When unstrained GaSb (F-43m) is measured, the bulk modulus is 57 GPa. Calculations on GaSb (space group P6_3mc, No. 186) (in the InSb lattice) with PET-OMat-S (machine-learned potential) yield a compression modulus of 17 GPa.

Calculations on PtPdTi2 (space group Pmm2, No. 25) with MACE-MPA-0 (machine-learned potential) yield a compression modulus of 168 GPa.

With MACE-MPA-0 (machine-learned potential), we obtain for Zr2CN (space group P4/mmm, No. 123) a compression modulus of 256 GPa.

With LDA, we obtain for AuGa2 (space group Fm-3m) a compression modulus of 96 GPa.

Calculations on InGa2C2 (space group I4/mmm, No. 139) with MACE-MPA-0 (machine-learned potential) yield a compression modulus of 115 GPa.

Calculations on GeWO5 (space group Amm2) with PET-OMAD-S (machine-learned potential) yield a compression modulus of 191 GPa.

With PBE+D3(BJ), we obtain for Bi2Te3-type In2Te3 a compression modulus of 43 GPa.

With PET-OMat-S (machine-learned potential), we obtain for Mn2CoFe3 (space group P3m1, No. 156) a compression modulus of 167 GPa.

Calculations on cubic ReK2Br6 with PET-OMat-S (machine-learned potential) (remark: not the ground state) yield a compression modulus of 11 GPa.

Calculations on L12 Al3Y with PBEsol yield a compression modulus of 81 GPa.

Calculations on HgZn2SeTe2 (space group P3m1) with Stillinger-Weber (force field) yield a compression modulus of 56 GPa.

With PET-OMat-S (machine-learned potential), we obtain for MnFePdNi9 (space group Amm2) a compression modulus of 182 GPa.